| compound | symmetry | case | functional | remark | result | experiment |
|---|---|---|---|---|---|---|
| monoclinic dicopper tin trisulfide | - | (010) surface plane, 17.5 Å thick layer | GGA-PBE | - | electron affinity 4.90 eV | - |
| ordered In₀.₅Ga₀.₂₅Al₀.₂₅Sb | Pmm2, orthorhombic | Sn at the Sb position (Sn_Sb) (next to 2 Al and 2 In), 1-in-16 replacement | LDA | - | calculated gap between filled and empty levels 0.000 eV | - |
| Bi2Te3-type In2Te3 | R-3m | sheet, 1 layer | PBE+D3(BJ) | - | mean distance to the nearest neighbour 2.931 Å; height between the outermost atoms 7.062 Å; lattice constant a 4.208 Å | - |
| beta-titanium trichloride | P6₃/mcm, hexagonal | - | r2SCAN+rVV10 | - | largest spin moment on one atom 0.096 μB | - |
| AgCoCu₂ | P3m1, trigonal | Fe at the Co position (Fe_Co), 25% Fe doping | LDA | - | density of states within about 0.4 eV of the Fermi level 0.724 states/eV per atom; spin polarisation near the Fermi level -50.96 %; net spin moment of the cell 7.829 μB; largest spin moment on one atom 2.735 μB | - |
| ordered Hf₀.₇₅Zr₀.₂₅Se₂ | P-3m1, trigonal | - | PBE+D3(BJ) | - | elastic constant C44 14.56 GPa; energy of mixing from HfSe2 and ZrSe2 in the P-3m1 structure 0.602 meV/atom; Poisson's ratio (Hill average) 0.205 | - |
| HfMoN₂ | P-6m2, hexagonal | - | GGA-PBEsol | - | volume 10.5 Å³ per atom | - |
| C₃NbSi₂ | P3m1, trigonal | N at the C position (N_C) (next to 1 Nb and 3 Si), 1-in-12 replacement | PET-OMat-S (machine-learned potential) | - | substitution energy -1.67 eV | - |
| lead(II) oxide | - | two-dimensional structure | HSE06 | - | calculated band gap 3.54 eV | - |
| rock-salt lead sulfide | - | (001) surface plane, 5.9 Å thick layer | HSE06 | - | ionization potential 4.64 eV | PbS (Fm-3m): ionisation energy 5 eV (photoemission threshold) |
| Mo2Te3S | Cm | sheet, 2 layers | rVV10 | - | calculated smallest direct gap 0.684 eV | - |
| Al2O3 | Pbcn | - | MACE-MPA-0 (machine-learned potential) | - | volume 8.5 Å³ per atom | Al2O3 (R-3c): volume 8.48 Å³/atom (diffraction) |
| ordered CsMgBr₁.₅I₁.₅ | P-6m2, hexagonal | neutral vacant Cs site (Vac_Cs) (site 1 of 2), 30-site supercell | GGA-PBEsol | doubtful | net spin moment of the cell 0.128 μB; largest spin moment on one atom 0.009 μB | - |
| AlGaInN₃ | P2₁, monoclinic | (100) surface plane, 4.9 Å thick layer | SevenNet-l3i5 (machine-learned potential) | - | surface energy 1.43 J/m² | - |
| ordered W₀.₅Mo₀.₅SeTe | P3m1, trigonal | neutral Mo-on-Te antisite defect (Mo_Te) (next to 3 Mo), 24-atom cell, μ_i = μ_i(pure element) | PET-OMat-S (machine-learned potential) | doubtful: it includes the strain energy of another functional's geometry | formation energy 3.92 eV | - |
| 1T'-molybdenum ditelluride | - | - | r²SCAN | - | density of states within about 0.4 eV of the Fermi level 0.295 states/eV per atom | - |